Calculated properties

## Pb2Sc2O5 [P4/mmm]
mBEEF results
directionally averaged hole effective mass (harmonic mean): 0.716 m_0

## TiAl3-type Pt<sub>3</sub>V, -2.4% biaxial strain in the (001) plane
PBEsol+DMFT results
calculated band gap E<sub>g</sub>: 0.00 eV

## cubic RhCaAs [P2<sub>1</sub>3]
SevenNet-0 (machine-learned potential) results
heat of formation: -0.85 eV atom⁻¹

## orthorhombic Ag<sub>3</sub>Ge [Pmmn]
PET-MAD-S 1.6 (machine-learned potential) results
G<sub>Hill</sub>: 18.21 GPa
E<sub>VRH</sub>: 51.36 GPa
highest Γ-point phonon frequency of the simulation cell: 157.5 cm-1
Poisson's ratio (Voigt–Reuss–Hill average): 0.410
longitudinal acoustic velocity (polycrystalline average): 3.543 km s⁻¹
transverse elastic wave velocity in the polycrystal: 1.385 km s⁻¹

## tetragonal SnPb<sub>2</sub>STe<sub>2</sub> [I4/mmm], at 4.5 GPa
HSE06 results
calculated band gap E<sub>g</sub>: 0.29 eV

## monoclinic Ti<sub>3</sub>Fe<sub>2</sub>O<sub>8</sub> [C2/m]
r2SCAN results
magnetization M: 0.62 μ_B/atom

## orthorhombic ZnIrFe<sub>2</sub> [Cmmm], spins up-up-down
HSE06 results
DOS near E<sub>F</sub> (about ±0.4 eV): 0.346 states/eV per atom
electron spin polarization in an energy window around E<sub>F</sub>: 0.01 %
largest atomic spin magnetic moment: 3.197 μ_B

## tetragonal GaKGeO<sub>4</sub> [I-4]
PBEsol results
density: 3.656 g/cc
average nearest-neighbor distance ⟨d<sub>NN</sub>⟩: 1.904 angstrom
cell length a: 5.483 angstrom
c-axis lattice parameter: 7.418 angstrom
⟨d<sub>NN</sub>⟩ (K site, 4-fold coordination): 2.678 angstrom

## tetragonal Zn<sub>4</sub>CuCaBaGe<sub>3</sub> [P-4m2], +3% biaxial strain in the (001) plane
r2SCAN results
strain along the (001) plane normal: -2.987 %

## cubic Rh<sub>3</sub>Cr [Pm-3m], +2.4% uniaxial strain along [111]
PBEsol+DMFT results
largest long-lived d-shell local moment in the paramagnetic state: 2.150 μ_B
largest unscreened (instantaneous) d-shell local moment: 2.928 μ_B

## Fe2TeS6 [P42/mnm], at 20 GPa
PBEsol results
average volume per atom: 15.3 A^3/atom

## monoclinic SnHfS<sub>4</sub> [C2/m], -3% biaxial strain in the (100) plane
HSE06+D3 results
longest Sn–neighbour distance in the first coordination sphere: 2.573 angstrom
strain along the (100) plane normal: 1.560 %

## orthorhombic Au<sub>2</sub>V [Cmcm], -0.5% biaxial strain in the (001) plane
PET-OMat-S (machine-learned potential) results
remark: doubtful
average volume per atom: 16.6 A^3/atom
lab value: unstrained Au2V (Cmcm): volume = 15.93 Å³/atom (diffraction)

## trigonal SbSeBr [P3m1]
HSEsol results
calculated band gap E<sub>g</sub>: 1.29 eV
lab value: SbSeBr (Pnma): band gap = 1.92 eV (single crystal, photoconductivity spectrum)

## rhombohedral Sb<sub>3</sub>Al<sub>2</sub>P<sub>3</sub>As<sub>2</sub> [R3m]
PBEsol results
DOS near E<sub>F</sub> (about ±0.2 eV): 0.262 states/eV per atom

## rhombohedral Cu<sub>2</sub>TiCo<sub>2</sub> [R-3m]
SevenNet-0 (machine-learned potential) results
remark: without LO-TO splitting
highest Γ-point phonon frequency: 233 cm-1

## monoclinic IrMo<sub>2</sub>WO<sub>8</sub> [P2/m]
r2SCAN results
remark: doubtful
⟨d<sub>NN</sub>⟩ (Ir site, 6-fold coordination): 2.022 angstrom

## orthorhombic AlSeCl [Pmmn], at 0.5 GPa
rev-vdW-DF2 results
average volume per atom: 21.3 A^3/atom

## orthorhombic Ti<sub>5</sub>C<sub>6</sub> [Cmmm]
r2SCAN results
average volume per atom: 10.1 A^3/atom

## tetragonal SnMgSb<sub>2</sub> [I-42d]
PBEsol results
remark: without LO-TO splitting
highest Γ-point phonon frequency: 252 cm-1

## trirutile VTa<sub>2</sub>O<sub>6</sub>, +1% biaxial strain in the (100) plane
PBEsol results
remark: not the ground state
magnetization M: 0.33 μ_B/atom

## hexagonal AgBa<sub>2</sub>LiP<sub>2</sub> [P-6m2]
AM05 results
calculated band gap E<sub>g</sub>: 0.51 eV

## trigonal InB<sub>7</sub>P<sub>6</sub>As<sub>2</sub> [P3m1], -0.8% biaxial strain in the (0001) plane
HSE06+D3(BJ) results
calculated band gap E<sub>g</sub>: 0.00 eV

## rhombohedral BiHgP [R3m]
PBEsol results
remark: without LO-TO splitting
highest Γ-point phonon frequency: 231 cm-1

## HgMgSe2 [R3m]
r2SCAN results
remark: without LO-TO splitting
highest Γ-point phonon frequency: 271 cm-1

## TiZr6Bi [P3]
r²SCAN+D3(BJ)-ATM results
average volume per atom: 22.3 A^3/atom

## tetragonal Cr<sub>2</sub>La<sub>3</sub>N<sub>6</sub> [I4/mmm], spins ferromagnetic
r²SCAN+rVV10 results
DOS near E<sub>F</sub> (about ±0.4 eV): 0.453 states/eV per atom
electron spin polarization in an energy window around E<sub>F</sub>: 85.19 %
largest atomic spin magnetic moment: 1.615 μ_B

## rhombohedral Al<sub>3</sub>Pd<sub>4</sub>Hf [R-3m]
HSE06 results
remark: doubtful: it includes the strain energy of another functional's geometry
heat of formation: -0.97 eV atom⁻¹

## tetragonal PbO<sub>2</sub> [I4<sub>1</sub>/amd]
HSE06 results
calculated band gap E<sub>g</sub>: 0.61 eV
lab value: PbO2 (β, P42/mnm): optical gap = 1.7 eV

## trigonal SnZr<sub>2</sub>S<sub>6</sub> [P-3m1]
LDA results
calculated band gap E<sub>g</sub>: 0.90 eV

## tetragonal Sn<sub>2</sub>ZrFe<sub>2</sub> [I4/mmm]
PET-OMat-S (machine-learned potential) results
G<sub>Hill</sub>: 31.60 GPa
E<sub>VRH</sub>: 86.21 GPa
C11: 123.8 GPa
C12: 103.0 GPa
C13: 88.96 GPa
C33: 141.8 GPa

## NaInSnF6 [P312]
PBEsol results
C33: 21.25 GPa
C44: 9.58 GPa
Poisson's ratio (Voigt–Reuss–Hill average): 0.344
longitudinal acoustic velocity (polycrystalline average): 2.977 km s⁻¹
transverse elastic wave velocity in the polycrystal: 1.451 km s⁻¹
Debye temperature from elastic constants: 185.7 K